Calculated properties

Calculations on Ge3Cl2Br4 (P-3m1) (+3.6% biaxial strain in the (0001) plane) with HSE06+BSE yield a n at 589 nm including e–h interaction of 2.662.
With HSE06+BSE, we obtain for AlB4N5 (I-4) (+3% uniaxial strain along [001], other dimensions held) a n at 589 nm including e–h interaction of 2.183.
With HSE06+BSE, we obtain for YAP (yttrium orthoaluminate) (biaxial ε∥ = +0.5%, (001) plane) a n at 589 nm including e–h interaction of 2.027. Experimentally, unstrained YAlO3 (orthorhombic, Pnma) has a refractive index of 1.938 (single crystal, at 589 nm, birefringent).
With HSE06+BSE, we obtain for ilmenite-type ZnSiO3 (R-3) a n at 589 nm including e–h interaction of 1.930. Measurements on ZnSiO3 (amorphous) find a refractive index of 1.65 (at 589 nm).
With HSE06+BSE, we obtain for γ-silicon nitride (-1.6% uniaxial strain parallel to [110]) a n at 589 nm including e–h interaction of 2.258. In the lab, unstrained Si3N4 (α, P31c) shows a refractive index of 2.1 (single crystal).
With HSE06+BSE, we obtain for ordered Cd₀.₂Zn₀.₈O (I4/mmm) a n at 589 nm including e–h interaction of 2.339.
With HSE06+BSE, we obtain for monoclinic hafnium oxide (applied [010]–[001] shear of +4.5%) a n at 589 nm including e–h interaction of 2.221. Experimentally, HfO2 (monoclinic, P21/c) has a refractive index of 2.01 (film, at 550 nm, spectroscopic ellipsometry).
With G0W0+BSE, we obtain for CdBr2 (I-42d) a n at 589 nm including e–h interaction of 1.964. Experiment gives CdBr2 (R-3m) a refractive index of 2.027 (at 589 nm, middle principal value).
With HSE06+BSE, we obtain for LaSnSbO₆ (P312) a n at 589 nm including e–h interaction of 1.909.
With G0W0+BSE, we obtain for double perovskite Cs2AgAsCl6 (Fm-3m) a n at 589 nm including e–h interaction of 2.400.
With HSE06+BSE, we obtain for ScZrNO₂ (I2₁2₁2₁) (at 8 GPa) a n at 589 nm including e–h interaction of 2.503.
Calculations on cadmium metasilicate (Pmma) with HSE06+BSE yield a n at 589 nm including e–h interaction of 1.861. When CdSiO3 (orthorhombic) is measured, the refractive index is 1.739 (at 589 nm).